According to HSE12, GaPt2Zr2(010) surface in C2/c, No. 15 (5.6 Å thick film) has a calculated band-gap energy of 0.00 eV.
According to DFT-HSE06, yttrium orthovanadate in I41/amd, No. 141 has a calculated maximum gap around the Fermi energy of 4.476 eV and a calculated energy separation between the highest filled and lowest empty states of 4.476 eV. Measurements on YVO4 (I41/amd) find a band gap of 3.8 eV (zircon, single crystal, optical absorption and reflectance).
According to r2SCAN+D3(BJ), a neutral Ca monovacancy in ZnLa2Ca in P4/mmm, No. 123 (32-site supercell, all Δμ = 0 relative to the elemental phases) has a defect formation energy of 1.39 eV.
At the r2SCAN+rVV10 level, a neutral O monovacancy (site 1 of 3) in lanthanum dititanate in C2/m, No. 12 (33-atom simulation cell) shows a calculated maximum gap around the Fermi energy of 2.419 eV and a calculated energy separation between the highest filled and lowest empty states of 1.829 eV. In the lab, undoped La2Ti2O7 (monoclinic perovskite, P21) shows a band gap of 3.8 eV.
According to DFT-HSE06, Sn2Ge3C(100) surface in Imm2, No. 44 (5.8 Å thick film) (remark: doubtful: it includes the strain energy of another functional's geometry) has a specific surface energy of 0.71 J m-2.
According to DFT-r2SCAN, SnRhRuY(110) surface in F-43m, No. 216 (6.9 Å thick film) has a work function Φ of 3.73 eV.
According to DFT-PBEsol, Zn3Mg2S4Se(010) surface in Cm, No. 8 (7.8 Å thick film) has an E_vac − E_VBM of 6.14 eV.
According to BEEF-vdW, a Ta dopant on a Se site in beta-indium monoselenide (site fraction 1/16) (remark: doubtful: the moment doesn't fit the electron count, so bands are partly filled on this k-mesh) has a net spin magnetic moment per cell of 0.900 μ_B and a highest spin magnetic moment among all atomic sites of 0.399 μ_B.